Calculated properties

PtTa₁₈Ge₁₁ (C2) by r²SCAN → compression modulus 211 GPa
L12 Pd₃Fe by r²SCAN → crystallographic density Dx 10.83 g/cm3, decomposition energy (negative if stable) 2 meV/atom, energy of cohesion 4.40 eV/atom, DOS at EF 0.46 per eV per atom
LuBa₂SbO₆ (Fm3̄m) by r²SCAN → shear modulus 94 GPa, modulus of elasticity in tension 234 GPa
Tm2GeI2 (R-3m) by r²SCAN+rVV10 (remark: 4f moments left out) → total magnetic moment per atom 0.0 μ_B/atom
AlTe (P6₃/mmc), face: (2 1 3) by r²SCAN+rVV10, with faces that a learned potential relaxed and DFT didn't → nanoparticle formation energy ΔEf at a size of 5 nm, using slab models relaxed only with a machine-learned interatomic potential -0.341 eV/atom
Mn2FeCoP2 (Pmc21) by r²SCAN → atomic volume 12 A^3/atom
WCdMg₂O₆ (R3) by r²SCAN → atomic volume 11 A^3/atom
HfCa₂O₄ (Pbca) by r²SCAN+rVV10 → atomic volume 14 A^3/atom
Cu2HgGeTeS3 (Cm), (110) surface by HSE06, as a correction to r²SCAN+rVV10 (remark: from the mean of two faces 0.7 eV apart; about 0.4 eV more on a face of like energy; a learned potential puts a cut that couldn't be used 0.08 J/m² lower) → E_vac − E_VBM (HSE06) 5.24 eV, HSE06 electron affinity of the most stable surface 4.36 eV
WZ InAs, Hg replacing In by the study of a defect (r²SCAN, against HSE06's band edges) → formation energy of the defect with the Fermi level at mid-gap, under growth conditions that favour it 0.83 eV
Ni4GeSi3 (P21/m) by r²SCAN → enthalpy of formation -0.4 eV/atom
Ti₂PbO₆ (C2/m) by HSE → calculated smallest valence-to-conduction band separation at the same k-point 2.54 eV, calculated energy gap including spin-orbit interaction 2.24 eV
InGd₃ (Pm3̄m) by r²SCAN → largest local moment 7.55 μB, saturation magnetization 2.33 T, abs(P(EF)) 34 %, lowest energy among non-FM spin configurations, referenced to FM 30 meV per magnetic atom
InSr₂Ge₃ (Pnma) by r²SCAN → atomic volume 27 A^3/atom
Hg₂Pd₃K (P6/mmm) by r²SCAN → atomic volume 21 A^3/atom
ordered Ta₂.₅Nb₀.₅C₂ (C2/m), (112̄) surface by r²SCAN → work function φ 4.0 eV
ZrSi2-type HfSi₂, S interstitial defect by r²SCAN (remark: with one Si atom pushed out of its site, with the framework broken) → binding energy (BE) of one additional S atom -3.69 eV
Zn3Ta2O8 (C2/c) by DD-r²SCANH with spin-orbit coupling → calculated Eg 6.4 eV [lab value: band gap = 4.5 eV (powder, UV-Vis diffuse reflectance)]
Pt₈AgNa₁₅H₁₆F₆₄ (C2) by HSE → calculated Eg 3.8 eV
HoNi5Si2 (Immm) by r²SCAN → lowest E_f (antisite pair) 1.74 eV
Al₅Sb₃Te₃ (Cm) by r²SCAN+rVV10 → atomic volume 30 A^3/atom
YSF (Cmcm) by r²SCAN → enthalpy of formation -3.3 eV/atom
Al₂Ca₅Sb₆ (Pbam) by HSE → calculated smallest valence-to-conduction band separation at the same k-point 0.63 eV [lab value: optical gap = 0.65 eV (Ca5Ga2As6 type, optical absorption)]
PtSc₄Ge₃ (Pmm2) by r²SCAN → total magnetic moment per atom 0.0 μ_B/atom